First-principles data

Q: What does vdW-DF2 give for Ga3Co2Fe in P4/mmm (remark: doubtful: the cell isn't fully relaxed)?
A: The cell volume per atom is 13.0 Å^3/atom.

Q: What does GGA-PBEsol give for Ru7Ti2 in Fmmm (lattice fixed to that of Ti2Co7)?
A: The density of states N(E) averaged over approximately EF ± 0.2 eV is 0.958 states/eV per atom.

Task: estimate the N12 result for GaPdCa in P21/c (ε_biax = +3% in the (100) plane).
Answer: density of states N(E) averaged over approximately EF ± 0.4 eV 0.434 states/eV per atom

Task: estimate the r²SCAN result for AlNi12P3 in P4/mmm (under 12 GPa pressure).
Answer: cell volume per atom 10.0 Å^3/atom

Task: estimate the r²SCAN result for AlRh6Zr in P4/mmm ((001) plane strained biaxially by +2%, remaining dimensions unchanged) (remark: doubtful).
Answer: strain energy 16.71 meV atom⁻¹

Q: What does r²SCAN give for BeMgHgSe3 in Cm?
A: The electron effective mass m* is 0.18 m_e.

Q: What does GGA-PBEsol give for ZnS in P63mc (ε_[11-20] = +1.2%, uniaxial)?
A: The cell volume per atom is 19.3 Å^3/atom.
Experimentally, unstrained ZnS (10-layer polytype, P63mc) has a volume of 19.76 Å³/atom (diffraction).

Q: What does DD-PBE0 give for HfTiGe2O8 in I-4?
A: The calculated Eg is 4.33 eV.

Q: What does HSE12s give for Pd3PtMg2 in Cmmm (ε_biax = +2.25% in the (001) plane)?
A: The density of states N(E) averaged over approximately EF ± 0.2 eV is 0.255 states/eV per atom, the strain energy is 2.736 meV atom⁻¹ and the mean in-plane normal stress in the tension-positive convention is 1.476 GPa.

Task: estimate the rVV10 result for C15Bi2O15W3 in P-1 (under 2 GPa pressure) (remark: doubtful: the cell isn't fully relaxed).
Answer: calculated Eg^dir 1.820 eV

Task: estimate the r2SCAN+rVV10 result for GaBr2 in C2/m (under 1.5 GPa pressure).
Answer: electron effective mass m* 0.36 m_e

Task: estimate the r²SCAN result for CoRuMo in P63/mmc (ε_[1-100] = +2.25%, uniaxial).
Answer: cell volume per atom 13.2 Å^3/atom

Q: What does EAM (force field) give for Pd2PtAl5 in I4/mmm (lattice fixed to that of Al5PtNi2)?
A: The isotropic shear modulus μ (Hill approximation) is 53.99 GPa, the VRH-averaged elastic modulus E is 146.8 GPa, the C11 is 223.6 GPa, the C12 is 152.0 GPa, the C13 is 150.2 GPa and the C33 is 217.1 GPa.

Q: What does HSE give for AgScO2 in P63/mmc (lattice fixed to that of LuAgO2)?
A: The mean nearest-neighbor separation is 2.150 Å and the average distance from the Sc site to its 6 nearest neighbors is 2.214 Å.

Q: What does r²SCAN give for ReMoS2Te2 in Imm2?
A: The maximum distance from Te to its first-shell neighbors is 2.901 Å.

Task: estimate the PET-OMAD-S+D3(BJ) (machine-learned potential) result for Ga2In2BAs5 in C2.
Answer: cell volume per atom 22.0 Å^3/atom